Computed values

| Compound | Symmetry | System | Theory | Remark | Highest Γ-point phonon frequency [cm⁻¹] | lab value |
|---|---|---|---|---|---|---|
| 1T-TiSe₂ | P3̄m1 | - | vdW-DF-cx | without LO-TO splitting | 295 | - |
| CoBrCl | - | two-dimensional crystal, strained +1.5% along both in-plane axes | PBEsol | without LO-TO splitting | 240 | - |
| GaB3N2As2 | P3m1 | - | GFN1-xTB (tight binding) | without LO-TO splitting | 822 | - |
| TiMoS4 | P2/m | - | GFN1-xTB (tight binding) | doubtful: it relaxed to a cell whose proportions differ from the given one's by over 8%; without LO-TO splitting | 333 | - |
| InAgAsCl | P3m1 | -1% equibiaxial strain in (0001) | PET-MAD-S 1.6 (machine-learned potential) | without LO-TO splitting | 240 | - |
| GaIn₃SbP₃ | R3m | -1.5% equibiaxial strain in (0001) | PBE | without LO-TO splitting | 300 | - |
| ordered Cd₀.₅Zn₀.₅Se | P3m1 | - | SevenNet-0 (machine-learned potential) | without LO-TO splitting | 189 | - |
| PbTiS4 | Cmmm | - | MACE-MPA-0 (machine-learned potential) | without LO-TO splitting | 314 | - |
| SnGe | P63mc | +2.4% biaxial strain in the (11-20) plane, other dimensions held | GFN1-xTB (tight binding) | without LO-TO splitting | 223 | - |
| TiNbSi2 | R-3m | - | SevenNet-l3i5 (machine-learned potential) | doubtful: it relaxed to a cell whose proportions differ from the given one's by over 8%; without LO-TO splitting | 422 | - |
| rhombohedral MoS₂ | - | under an applied pressure of 4 GPa | GFN1-xTB (tight binding) | doubtful: it relaxed to a cell whose proportions differ from the given one's by over 8%; without LO-TO splitting | 417 | MoS2 (P63/mmc) at ambient pressure: highest zone-centre phonon 470 cm⁻¹ (300 K, infrared reflectivity) |
| Ga₈NAs₄Sb₃ | P3m1 | - | PET-OMat-S (machine-learned potential) | without LO-TO splitting | 549 | - |